Formula	Space group	System	Functional	Remark	Result	experiment
dhcp Al	P63/mmc	+3% biaxial strain in the (0001) plane	CHGNet 0.3.0 (machine-learned potential)	-	cell volume per atom 17 Å³ per atom	unstrained Al (Fm-3m): volume = 16.60 Å³/atom (diffraction)
CaMg2Sb2	P-3m1	on the lattice of CaMg2Bi2	PBE	-	average electron effective mass 0.30 m_0	-
rhombohedral BeMg3Hg3Se7	R3m	-	LDA	doubtful: the gap is so narrow that the bands may be crossed or inverted	computed direct gap E_g,dir 0.073 eV	-
rocksalt NaBr	-	-	PET-OMAD-S (machine-learned potential)	-	cell volume per atom 26 Å³ per atom	volume = 26.65 Å³/atom (305 K, diffraction)
orthorhombic Ba3Al2Si2	Immm	-	PBEsol	-	a-axis length 4.260 Å; b 5.004 Å; unit-cell edge length c 19.84 Å; theoretical density 4.100 g/cm^3; ⟨d_NN⟩ 2.931 Å; distance from silicon to the closest atom in its first coordination shell 2.524 Å	a = 4.204, b = 5.081, c = 19.57 Å (diffraction, on the paper's own axes)
Li6MgCl8	Fm-3m	-	r²SCAN	-	cell volume per atom 18 Å³ per atom	-
Cd2Re2O7	Fd-3m	-	PBE	-	magnetic moment per atom 0.1 μB per atom	-
trigonal Zr2WMoS8	P3m1	at 3 GPa	PBE+D3(BJ)	-	volume change -5.400 %	-